With r²SCAN, we obtain for rhombohedral Rh₂O₃ (rhodium sesquioxide) (R3̄c, rhombohedral) (+1.6% equibiaxial strain in (0001)) a lowest optical-branch frequency at the BZ center (negative for an imaginary mode) of 199.3 cm-1. With PET-OMAD-S+D3(BJ) (machine-learned potential), we obtain for trigonal Bi₆TeSe₅ (P3m1, trigonal) a V/N of 28 A^3/atom. With GGA-PBEsol, we obtain for trigonal Ti₂Si₃C₅ (P3m1, trigonal) (uniaxial strain ε = -1% along [0001]) a strain energy per atom of 1.076 meV per atom and a uniaxial normal stress (compression negative) of -2.954 GPa. With LDA, we obtain for cubic YZn₂ (Fd3̄m, cubic) (constrained to the HfZn₂ lattice) an average DOS within approximately ±0.2 eV of the Fermi level of 0.495 states/eV per atom. With PBE+D3(BJ), we obtain for rhombohedral NaGaSSe (R3m, rhombohedral) a lowest optical-branch frequency at the BZ center (negative for an imaginary mode) of -33.59 cm-1. With PBE+D3, we obtain for monoclinic InGa₂Al₃N₆ (Cm, monoclinic) (+2.4% equibiaxial strain in (010)) an electron effective mass of 0.20 m0. Calculations on In3GaSe2S2 (P3m1) (-4.5% biaxial strain in the (0001) plane) with HSE06@PBE yield a theoretical E_g^dir of 1.894 eV. With Stillinger-Weber (force field), we obtain for orthorhombic ZnHgSeTe (Pmm2, orthorhombic) (+4.5% (001) biaxial strain, out-of-plane dimension fixed) a strain energy per atom of 38.37 meV per atom and a ⟨σ_∥⟩ (tension positive) of 4.527 GPa. With PBE+U, we obtain for triclinic BaCa₂V₆O₁₅ (P1, triclinic) a V/N of 12 A^3/atom. With GGA-PBEsol, we obtain for hexagonal La₂MoN₂O₂ (P6̄m2, hexagonal) (P = 1.5 GPa) an average DOS within approximately ±0.2 eV of the Fermi level of 0.297 states/eV per atom and a largest single-site spin moment (m_max) of 0.790 μB. With GGA-PBE, we obtain for Ba3ZrTi2O9 (P4mm) a theoretical band gap of 1.8 eV. Calculations on orthorhombic Ag₂ZnSnTe₄ (Aem2, orthorhombic) with SevenNet-0 (machine-learned potential) yield a formation energy per atom of -0.2 eV per atom. Calculations on alpha-Al2O3 (R-3c) (at 5 GPa) with LDA (remark: without LO-TO splitting) yield a highest-frequency Γ mode without LO–TO splitting of 777 cm-1. Experimentally, Al2O3 (corundum, R-3c) at ambient pressure has a highest zone-centre phonon of 751 cm⁻¹ (ceramic, Raman backscattering). Calculations on monoclinic AsS (arsenic monosulfide) (C2/c, monoclinic) with r²SCAN+D3(BJ) yield a mass per unit volume of 3.561 g/cm3, a mean NN distance of 2.233 Å, an a-axis length of 9.941 Å, a lattice constant b of 9.238 Å, a unit-cell edge length c of 8.913 Å and an angle β between the conventional lattice vectors a and c of 102.8 °. Measurements on AsS (C2/c) find a = 9.958, b = 9.311, c = 8.867 Å (single crystal, single-crystal X-ray diffraction, on the paper's own axes). Measurements on AsS (realgar, P21/c) find a density of 3.56 g/cm³ (specific gravity). With rev-vdW-DF2, we obtain for trigonal Mo₄SSe₇ (P3m1, trigonal) (+2% equibiaxial strain in (0001)) an electron effective mass of 0.67 m0. Calculations on trigonal Hg₂SSe (P3m1, trigonal) with PET-OMat-S (machine-learned potential) yield a K_0 of 45 GPa. Calculations on monoclinic ZrGeSi₄N₈ (Pm, monoclinic) with GGA-PBEsol (remark: without LO-TO splitting) yield a highest-frequency Γ mode without LO–TO splitting of 1057 cm-1. With r²SCAN, we obtain for cubic BaSrHf₂O₆ (Fm3̄m, cubic) (-3.6% (001) biaxial strain, out-of-plane dimension fixed) a theoretical E_g^dir of 4.276 eV. With PBE+D3(BJ), we obtain for rhombohedral In₃AlAs₄ (R3m, rhombohedral) (-0.8% equibiaxial strain in (0001)) a V/N of 27 A^3/atom. Calculations on monoclinic nickel(II) tungstate (uniaxial strain ε = +2% along [100]) with r²SCAN (remark: not the ground state) yield a maximum first-shell O–neighbour separation r_max of 2.121 Å and a mean transverse strain ε_trans of -0.590 %. With AM05, we obtain for trigonal GaAlN₂ (P3m1, trigonal) (uniaxial strain ε = +1% along [11̄00]) an electron effective mass of 0.23 m0. Calculations on PtPd2NiSi4 (Pm) with GGA-PBE yield an a-axis length of 5.510 Å, a lattice constant b of 3.488 Å, a unit-cell edge length c of 6.011 Å, a mass per unit volume of 8.322 g/cm3, a mean NN distance of 2.393 Å and an angle β between the conventional lattice vectors a and c of 90.17 °. With r²SCAN, we obtain for rhombohedral Pb₄Sn₃Se₇ (R3̄m, rhombohedral) a theoretical band gap of 0.1 eV. With GFN1-xTB (tight binding), we obtain for trigonal Sn₄PbGe₃ (P3m1, trigonal) (remark: without LO-TO splitting) a highest-frequency Γ mode without LO–TO splitting of 233 cm-1.